Task: estimate the r2SCAN+rVV10 result for LiScS2 (P63mc).
Answer: shear modulus 15 GPa and Young's modulus (Y) 41 GPa

Q: What does r2SCAN give for beta-MgAgSb?
A: The shear modulus is 18 GPa and the Young's modulus (Y) is 49 GPa.
Experimentally, MgAgSb (I-4c2) has a Young's modulus of 55 GPa (polycrystal, nanostructure, indentation).

Q: What does r2SCAN give for B11 Be1 Zr6 (P-62m, No. 189)?
A: The shear modulus is 231 GPa and the Young's modulus (Y) is 520 GPa.

Task: estimate the r2SCAN result for ZnBe2O3 (Imm2).
Answer: shear modulus 109 GPa and Young's modulus (Y) 276 GPa

Task: estimate the r2SCAN+U result for V2W3O14 (P2/c).
Answer: shear modulus 52 GPa and Young's modulus (Y) 133 GPa

Task: estimate the r2SCAN+rVV10 result for H1 K1 Mn2 Te2 (P4/mmm, No. 123).
Answer: shear modulus 21 GPa and Young's modulus (Y) 52 GPa

Task: estimate the r2SCAN result for L10 MnPd.
Answer: shear modulus 74 GPa and Young's modulus (Y) 188 GPa

Task: estimate the r2SCAN+rVV10 result for LuSc2Se6 (P-3m1).
Answer: shear modulus 7 GPa and Young's modulus (Y) 20 GPa

Task: estimate the r2SCAN+rVV10 result for Cu1 Li2 Sb1 (F-43m, No. 216).
Answer: shear modulus 41 GPa and Young's modulus (Y) 100 GPa

Task: estimate the r2SCAN+U result for Be2 Co1 Cu1 O4 (I-4, No. 82).
Answer: shear modulus 83 GPa and Young's modulus (Y) 216 GPa

Task: estimate the r2SCAN result for B9 Os1 Re3 Ru2 (P6_3mc, No. 186).
Answer: shear modulus 241 GPa and Young's modulus (Y) 586 GPa

Task: estimate the r2SCAN result for PdAu (I41/amd).
Answer: shear modulus 47 GPa and Young's modulus (Y) 129 GPa

Task: estimate the r2SCAN result for Sr2Zr7O16 (P-1).
Answer: shear modulus 78 GPa and Young's modulus (Y) 204 GPa

Q: What does PBEsol give for Cd4 In1 O5 (I4/m, No. 87)?
A: The shear modulus is 43 GPa and the Young's modulus (Y) is 116 GPa.

Task: estimate the r2SCAN result for Ca1 O5 Tl8 (R-3m, No. 166).
Answer: shear modulus 12 GPa and Young's modulus (Y) 31 GPa

Q: What does r2SCAN+U give for Na2NiHfO4 (P2/m)?
A: The shear modulus is 73 GPa and the Young's modulus (Y) is 181 GPa.

Q: What does r2SCAN+rVV10 give for ordered Sn0.5Si0.5S2 (C2/m, No. 12)?
A: The shear modulus is 19 GPa and the Young's modulus (Y) is 47 GPa.

Q: What does PBEsol give for Ir2 O6 Pt1 (P4_2/mnm, No. 136)?
A: The shear modulus is 85 GPa and the Young's modulus (Y) is 232 GPa.

Q: What does r2SCAN give for AgNiAuO4 (P2/m)?
A: The shear modulus is 35 GPa and the Young's modulus (Y) is 89 GPa.

Q: What does r2SCAN+rVV10 give for Cd2ZnAs2 (I41/acd)?
A: The shear modulus is 22 GPa and the Young's modulus (Y) is 60 GPa.

Q: What does PBEsol give for Nb2CH (P-3m1, No. 164)?
A: The shear modulus is 154 GPa and the Young's modulus (Y) is 381 GPa.

Task: estimate the r2SCAN+rVV10 result for Mo2 Ti1 (P-3m1, No. 164).
Answer: shear modulus 73 GPa and Young's modulus (Y) 197 GPa

Q: What does r2SCAN give for L12 Fe3Ga?
A: The shear modulus is 62 GPa and the Young's modulus (Y) is 166 GPa.

Q: What does r2SCAN give for Ca1 Na3 Si8 (P-3m1, No. 164)?
A: The shear modulus is 26 GPa and the Young's modulus (Y) is 67 GPa.